Volume: calculated and measured

fluorite-type NiSi2. Calculations give 13.46 Å³/atom with DFT (PBE), 13.01 Å³/atom with DFT (r2SCAN), 13 Å³/atom with hybrid DFT (HSE06), 12.93 Å³/atom with revTPSS and 12.81 Å³/atom with DFT (LDA). Experiment gives 13.17 Å³/atom (diffraction).

tetragonal CaTiO3. Calculations give 11.15 Å³/atom with hybrid DFT (HSE06), 11.59 Å³/atom with SOGGA11, 11.48 Å³/atom with DFT (PBE), 11.18 Å³/atom with DFT (r2SCAN) and 10.77 Å³/atom with DFT (LDA). Experiment gives 11.76 Å³/atom (298 K, diffraction).

α′-Ag3In (Pm-3m). Calculations give 19.7 Å³/atom with RPBE, 18.34 Å³/atom with r2SCAN+SOC, 17.11 Å³/atom with DFT (LDA), 18.36 Å³/atom with DFT (r2SCAN) and 17.73 Å³/atom with DFT (PBEsol). Measurements give 17.79 Å³/atom (diffraction).

C6H13N3O2S (P-1). Calculations give 8.73 Å³/atom with r2SCAN+rVV10. In the lab it is 9.25 Å³/atom (173 K, diffraction).

Gd2Ge2O7 (P1). Calculations give 13.02 Å³/atom with DFT (r2SCAN). In the lab it is 13.02 Å³/atom (diffraction).

C11H6AgNO4 (P-1). Calculations give 9.81 Å³/atom with r2SCAN+rVV10. Measurements give 10.33 Å³/atom (293 K, diffraction).

VP2O7 (C2/c). Calculations give 12.09 Å³/atom with DFT (r2SCAN), 12.1 Å³/atom with r2SCAN+U and 13.19 Å³/atom with DFT (PBE). Experiment gives 12.21 Å³/atom (diffraction).

K14Fe4O13 (P21/c). Calculations give 18.57 Å³/atom with r2SCAN+U. In the lab it is 18.75 Å³/atom (diffraction).

WP2O7 (Pa-3). Calculations give 14.25 Å³/atom with r2SCAN+U. Experiment gives 12.56 Å³/atom (diffraction).

Sm(SO4)(OH) (P21/c). Calculations give 11.13 Å³/atom with DFT (r2SCAN). Experiment gives 11.08 Å³/atom (100 K, diffraction).

chalcopyrite AgInSe2 (I-42d). Calculations give 28.07 Å³/atom with DFT (r2SCAN), 28.27 Å³/atom with hybrid DFT (HSE06), 28.22 Å³/atom with PBE0, 28.95 Å³/atom with DFT (PBE) and 27.29 Å³/atom with DFT (PBEsol). In the lab it is 27.27 Å³/atom (diffraction) and 27.00 Å³/atom (diffraction).

Gd3ReO8 (P21/c). Calculations give 12.52 Å³/atom with DFT (r2SCAN). Measurements give 12.50 Å³/atom (diffraction).